When ZnPtH6 (R-3) is calculated with mBEEF, the volume is 9.1 Å³/atom.
We ran r²SCAN+D3(BJ) on BePbSb2 (I-42d) (+1% biaxial strain in the (100) plane) and found that its volume is 29.2 Å³/atom.
When Cu7Ag intermetallic (Fm-3m) is calculated with r2SCAN, the volume is 12.2 Å³/atom.
When Nb3CuAu2Zn6 intermetallic (Cmmm) is calculated with HISS+SOC, the volume is 15.4 Å³/atom.
When ordered CaZnS1.5Se0.5 (Pm) is calculated with r2SCAN, the volume is 24.5 Å³/atom.
When MgCaAuAg intermetallic (F-43m) is calculated with HSE06, the volume is 21.6 Å³/atom.
We ran HSE06 on tungsten tantalum titanium carbide (WTaTiC3) (P-6) and found that its volume is 10.8 Å³/atom.
When CaIn4Bi2 intermetallic (C2/m) is calculated with HSE06, the volume is 28.4 Å³/atom.
We ran PBEsol+D3(BJ) on silver gallium germanide (AgGa2Ge) (P4/mmm) and found that its volume is 16.9 Å³/atom.
When sodium magnesium arsenide (NaMgAs) (P4/nmm) is calculated with PET-OMat-S (machine-learned potential), the volume is 23.4 Å³/atom. Measurements on it find a volume of 23.18 Å³/atom (diffraction).
We ran r²SCAN+SOC on Au2AgZn intermetallic (P4mm) and found that its volume is 16.4 Å³/atom.
We ran TM on titanium ruthenium silicide (Ti2RuSi2) (Immm) (+0.8% biaxial strain in the (001) plane) and found that its volume is 14.7 Å³/atom.
We ran PET-OMAD-S (machine-learned potential) on wurtzite cadmium(II) selenide (P6_3mc) and found that its volume is 28.2 Å³/atom. When it is measured, the volume is 28.05 Å³/atom (diffraction).
We ran PBEsol on ordered Mg0.5Cd0.5S0.25Te0.75 (Cm) and found that its volume is 30.9 Å³/atom.
We ran SevenNet-l3i5 (machine-learned potential) on Ni6In5Sn intermetallic (R32) and found that its volume is 17.7 Å³/atom.
We ran HSE06 on Ag2ZnPbS2Te2 (Fmm2) and found that its volume is 28.5 Å³/atom.